DFT results

formula & space group & case & functional & remark & result & experiment \\
\hline
hexagonal Zr₂Al₃C₄ & P6₃/mmc, no. 194 & - & r²SCAN & - & D_calc 4.792 g/cc; mean distance to the closest neighbouring atom 2.109 Å; lattice constant a 3.349 Å; c-axis length 22.23 Å; average Zr-site bond length (6 nearest neighbors) 2.408 Å & Zr2Al3C4 (P63/mmc): a = 3.34 Å (film, in-plane X-ray diffraction); Zr2Al3C4 (P63mc): density 4.73 g/cm³ (ceramic) \\
cubic Cs₂MoHgF₆ & Fm3̄m, no. 225 & - & PBE & - & magnetic moment per atom 0.20 μB/atom & - \\
Al2NP & R3m & +0.5% uniaxial strain along [11-20] & PBE+D3 & - & strain-induced change in total energy 0.147 meV/atom; longitudinal stress in uniaxial tension (+) or compression (−) 0.704 GPa & - \\
orthorhombic Ba₂SrZr₃O₉ & Cmmm, no. 65 & - & PBEsol & doubtful & direction-averaged hole mass m_h (harmonic mean) 1.191 m_e & - \\
MoSi & P213 & - & PET-MAD-S 1.6 (machine-learned potential) & - & atomic volume 14.2 A^3/atom & - \\
Fe6Co & C2/m & - & PBE & - & DOS spin polarization near E_F 22.55 %; largest single-site spin moment (m_max) 2.474 μ_B & - \\
MoVTe₄ & - & freestanding sheet & LDA & doubtful & D(E) averaged from about 0.2 eV below to about 0.2 eV above E_F 0.741 states/eV per atom & - \\
cubic CdF₂ & - & -4.5% axial strain along [110] at fixed cross-section & PBEsol & - & calculated bandgap energy 3.03 eV & unstrained CdF2 (Fm-3m): band gap 8.0 eV (approximate) \\
trigonal MgHgZn₂S₄ & P3m1, no. 156 & -2.4% (0001) biaxial strain & PBE & - & strain-induced change in total energy 9.209 meV/atom; average in-plane normal stress (+ tensile, − compressive) -2.699 GPa & - \\
rhombohedral CuCoSeTe & R3m, no. 160 & - & PET-OMat-S (machine-learned potential) & - & shear modulus (VRH average) 20.14 GPa; Hill Young's modulus E_H 55.92 GPa; elastic stiffness constant C11 121.3 GPa; elastic stiffness constant C12 65.73 GPa; elastic stiffness constant C13 70.68 GPa; elastic stiffness constant C33 97.30 GPa & - \\
Ge2Si3 & Imm2 & +0.5% uniaxial strain along [001] & Tersoff (force field) & - & atomic volume 21.1 A^3/atom & - \\
L12 Ni₃Ge & - & under 6 GPa pressure & PET-OMAD-S (machine-learned potential) & - & lowest optical-branch frequency at the BZ center (negative for an imaginary mode) 182.6 cm⁻¹ & - \\